Computed values

With DFT (PBEsol), we obtain for NiCu9 [P-6m2] (+2% uniaxial strain along [11-20]) a DOS within ~0.2 eV of EF of 0.411 states/eV per atom, a largest local spin magnetic moment μ_spin of 0.000 Bohr magnetons and a uniaxial stress (tension positive) of 3.628 GPa. With DFT (LDA), we obtain for rhombohedral Al2InSc2N5 [#166] a ΔHf of -1.5 eV/atom. Calculations on V2SnO5 [Cmc21] with PBE+U yield a ΔHf of -2.2 eV/atom. Calculations on orthorhombic SnSi3Se8 [#47] with MACE-MPA-0 (machine-learned potential) yield a ΔHf of -0.1 eV/atom. Calculations on monoclinic PtZrSe4 [#13] (+1% (100) biaxial strain, out-of-plane dimension fixed) with DFT (LDA) yield a calculated Eg of 0.2 eV. With DFT (PBEsol), we obtain for MoWAl2N4 [P3m1] (-1.5% uniaxial strain along [0001]) a cell length a of 2.993 Å, a unit-cell edge length c of 22.65 Å, a ρ_calc of 7.366 g/cm3, an average distance from each atom to its closest neighbor of 1.891 Å, a shortest Al nearest-neighbour distance of 1.833 Å and a longest Al bond length in the first coordination shell of 1.876 Å. With DFT (LDA), we obtain for monoclinic NbTa3C4 [#12] a DOS within ~0.2 eV of EF of 0.344 states/eV per atom. Calculations on orthorhombic Hf2CSi [#59] (at 3 GPa) with DFT (r2SCAN) yield a DOS within ~0.2 eV of EF of 0.220 states/eV per atom. With DFT (PBE), we obtain for α-quartz SiO2 [P3221] (-3% biaxial strain in the (0001) plane) an atomic volume of 12 Å³ per atom. When unstrained SiO2 (P3121) is measured, the volume is 12.58 Å³/atom (diffraction). Calculations on trigonal ZnMgO2 [#156] (at 5 GPa) with DFT (PBE) yield a relative volume change of -3.716 %. With PET-OMAD-S (machine-learned potential), we obtain for rhombohedral SnGe2N4 [#160] (under +3.6% shear between [1-100] and [11-20]) an E(ε) − E(0) of 6.148 meV atom⁻¹ and a shearing stress (τ) of 4.968 GPa. Calculations on tetragonal PtCo6Fe [#123] (biaxially strained by +0.75% in the (110) plane) with DFT (PBE) yield a DOS within ~0.2 eV of EF of 1.148 states/eV per atom, a spin polarisation in the vicinity of the Fermi level of -68.39 % and a largest local spin magnetic moment μ_spin of 2.578 Bohr magnetons. Calculations on double perovskite barium nickel tungstate with DFT (PBEsol) yield a Hill-averaged Poisson ratio of 0.283, a polycrystalline longitudinal elastic wave velocity vl of 5.589 km/s, a shear sound speed (polycrystalline) of 3.075 km/s and a ΘD (elastic) of 435.7 K. Calculations on L12 Ag3Mg (+1.5% (001) biaxial strain, out-of-plane dimension fixed) with EAM (force field) yield an E(ε) − E(0) of 4.162 meV atom⁻¹ and an average in-plane normal stress (+ tensile, − compressive) of 2.334 GPa. Calculations on In2Si2O7 [Fd-3m] (on the lattice of In2Ge2O7) with DFT (r2SCAN) yield an average distance from each atom to its closest neighbor of 1.923 Å and an average nearest-neighbor distance at the 6-coordinate Si site of 1.853 Å. With DFT (r2SCAN), we obtain for monoclinic Ag4Cs2Cl4IBr [#6] a calculated minimum direct energy gap of 2.633 eV. With SevenNet-l3i5 (machine-learned potential), we obtain for tetragonal PbSiGe2 [#115] an atomic volume of 27 Å³ per atom. With PET-OMAD-S (machine-learned potential), we obtain for In2PSb [P-4m2] (remark: without LO-TO splitting) a top zone-centre optical mode of 208 cm-1. Calculations on tetragonal Fe2BaPSb [#107] (constrained to the BaFe2PAs lattice) with DFT (PBEsol) yield a calculated Eg of 0.0 eV. With vdW-DF-C09, we obtain for BAl2NP2 [P3m1] an atomic volume of 14 Å³ per atom. Calculations on orthorhombic AlMg10As [#38] (+2.4% [010] uniaxial strain) with RPBE yield a DOS within ~0.4 eV of EF of 0.385 states/eV per atom. Calculations on Cd3ZnSSe3 [Cm] (+3% biaxial strain in the (001) plane) with DFT (PBE) yield an atomic volume of 28 Å³ per atom. Calculations on tetragonal CuLiBr2 [#123] with rSCAN (remark: doubtful) yield an average electron effective mass of 0.24 m0. With DFT (LDA), we obtain for tetragonal Co6TiTa [#123] (remark: doubtful) an atomic volume of 11 Å³ per atom.